Computed values

rSCAN run on trigonal TiCrN₂ (space group P3m1) (remark: doubtful: it includes the strain energy of another functional's geometry) finished: enthalpy of formation = -1.4 eV/atom
WC run on Si4GeC3 (space group P-43m) (remark: doubtful) finished: DOS near E_F (about ±0.2 eV) = 0.123 states/eV per atom
LDA run on AgPO2 (space group P4mm), at 1.5 GPa finished: DOS near E_F (about ±0.2 eV) = 0.110 states/eV per atom
r²SCAN run on monoclinic Ag₃Cu₃Sn₂ (space group Pm), +0.8% biaxial strain in the (001) plane finished: DOS near E_F (about ±0.2 eV) = 0.227 states/eV per atom, strain energy = 0.504 meV per atom, mean in-plane stress σ_∥ (positive = tensile) = 0.668 GPa
PBEsol run on trigonal TiCoNiSi₆ (space group P3m1), -1% uniaxial strain along [1-100] finished: lattice constant a = 3.639 angstrom, lattice parameter c = 10.76 angstrom, mass density = 4.461 g/cm³, nearest-neighbor distance averaged over all atoms = 2.314 angstrom, shortest Ti–neighbor distance in the first coordination shell = 2.580 angstrom, maximum first-shell bond length around titanium = 2.833 angstrom
MEAM (force field) run on Fe6Co (space group C2/m), -0.5% uniaxial strain along [001] finished: strain energy = 0.281 meV per atom, σ_uniaxial (tensile > 0) = -1.548 GPa
LDA run on NiSnO₂Cl₂, ultrathin sheet, +1.5% uniaxial strain along a shortest lattice vector, other dimensions held (remark: doubtful) finished: work function Φ = 4.8 eV
PBE run on hexagonal NbReSi (space group P-62m) finished: DOS near E_F (about ±0.2 eV) = 0.696 states/eV per atom
SevenNet-l3i5 (machine-learned potential) run on rhombohedral Cs₂WBr₃I₃ (space group R3m) finished: mean atomic volume = 42 Å³/atom
LDA run on HgS (space group P3121) finished: mean atomic volume = 20 Å³/atom; vs experiment: volume 23.55 Å³/atom (diffraction)
PET-OMAD-S (machine-learned potential) run on hcp Ag (space group P6₃/mmc), -3.6% biaxial strain in the (0001) plane finished: mean atomic volume = 16 Å³/atom; vs experiment: unstrained Ag (P63/mmc): volume 17.81 Å³/atom (diffraction)
PBEsol run on orthorhombic YGaSb₂ (space group C222₁) finished: mass density = 6.788 g/cm³, nearest-neighbor distance averaged over all atoms = 2.857 angstrom, lattice constant a = 4.231 angstrom, cell parameter along the b axis = 21.64 angstrom, lattice parameter c = 4.297 angstrom, average distance from the Y site to its 10 nearest neighbors = 3.203 angstrom
PBE+D3(BJ) run on rhombohedral Hg₂PI (space group R3m), -2.4% uniaxial strain along [11-20] finished: lattice constant a = 4.397 angstrom, lattice parameter c = 23.05 angstrom, mass density = 7.364 g/cm³, nearest-neighbor distance averaged over all atoms = 2.606 angstrom, shortest Hg–neighbor distance in the first coordination shell = 2.443 angstrom, maximum first-shell bond length around mercury = 2.526 angstrom
PBE run on rhombohedral LaFeO₃ (space group R-3c) (remark: doubtful: it includes the strain energy of another functional's geometry) finished: enthalpy of formation = -2.5 eV/atom; vs experiment: LaFeO3 (Pnma): formation enthalpy -1374 kJ/mol (298 K)
PET-MAD-S 1.6 (machine-learned potential) run on tetragonal Ti₂CO₂ (space group I-4m2) finished: lowest zone-center optical phonon frequency (negative if imaginary) = 170.8 cm⁻¹
PBEsol run on CeTi2Sn2Sb (space group P4mm) finished: DOS near E_F (about ±0.2 eV) = 2.259 states/eV per atom, spin polarisation in the vicinity of the Fermi level = 49.27 %, highest spin magnetic moment among all atomic sites = 0.793 Bohr magnetons
r²SCAN run on orthorhombic HfSnO₄ (space group Cmmm) finished: mean atomic volume = 12 Å³/atom
PBE+D3(BJ) run on monoclinic InGaAlN₃ (space group Cc), -1.2% biaxial strain in the (100) plane finished: calculated energy gap = 1.8 eV
PBE run on rhombohedral HgZnSeTe (space group R3m), +2.4% biaxial strain in the (0001) plane, other dimensions held (remark: without LO-TO splitting) finished: highest optical phonon frequency at Γ = 184 cm⁻¹
r²SCAN run on rhombohedral Ba₂BiTaO₆, -1.6% biaxial strain in the (0001) plane finished: mean atomic volume = 16 Å³/atom
SCAN run on tetragonal Pb₂GaNbO₆ (space group P4/mmm) (remark: doubtful) finished: electron effective mass = 0.43 m₀
PBE run on AgCu3Ru2S6 (space group C2/m) finished: average distance from the Ag site to its 6 nearest neighbors = 2.725 angstrom
vdW-DF-cx run on Ga4TeSe3 (space group P3m1), -2.4% uniaxial strain along [11-20] finished: mean atomic volume = 26 Å³/atom
rigid-ion Morse (force field) run on MgZn2O3 (space group C2/m), +1.5% biaxial strain in the (001) plane finished: strain energy = 4.717 meV per atom, mean in-plane stress σ_∥ (positive = tensile) = 5.322 GPa